Simulation summary

compound, symmetry, experiment, method, volume [A^3/atom]
MoRu, R-3m, -, GGA-PBEsol, 14.4
TiWN, P3m1, -, RPBE, 12.5
simple cubic elemental bismuth, Pm-3m, Bi (R-3m): volume 35.39 Å³/atom (diffraction), GGA-PBEsol, 33.7
Ga5P2As3, R3m, -, GGA-PBE, 22.5